DFT results

Crystal	Symmetry	Case	Theory	Remark	Highest-frequency Γ mode without LO–TO splitting [1/cm]	experiment
Al2PAs	R3m	-	GFN1-xTB (tight binding)	without LO-TO splitting	393	-
Zn5MgO6	No. 8	-	MACE-MPA-0 (machine-learned potential)	without LO-TO splitting	539	-
TiO2 (titanium dioxide)	No. 225	with the lattice vectors of ZrO2	PET-MAD-S 1.6 (machine-learned potential)	without LO-TO splitting	452	unstrained TiO2 (P42/mnm): highest zone-centre phonon = 828 cm⁻¹ (300 K, polarised Raman)
GeSb2Se2Te2	No. 119	-	PET-OMat-S (machine-learned potential)	without LO-TO splitting	137	-
CoC2N2S2	-	sheet, +1.5% uniaxial strain in its plane, at right angles to a shortest lattice vector	MACE-MPA-0 (machine-learned potential)	without LO-TO splitting	2083	-
tetragonal bismuth oxide bromide	-	+1.5% strain along [100], no Poisson relaxation	rev-vdW-DF2	without LO-TO splitting	444	-
PtSTe	No. 160	-	PBE+D3(BJ)	without LO-TO splitting	220	-
ordered Cs0.5K0.5Br	No. 164	biaxial ε∥ = +1.5%, (0001) plane	GGA-PBE	without LO-TO splitting	113	-
InBNP	P3m1	-	optB88-vdW	without LO-TO splitting	765	-
Hf7V	P-6m2	-	PET-OMat-S (machine-learned potential)	without LO-TO splitting	221	-
NbZrSiN	No. 160	-	MACE-MPA-0 (machine-learned potential)	without LO-TO splitting	378	-
GaIn2AsSb2	No. 156	pressurized to 6 GPa	LDA	without LO-TO splitting	246	-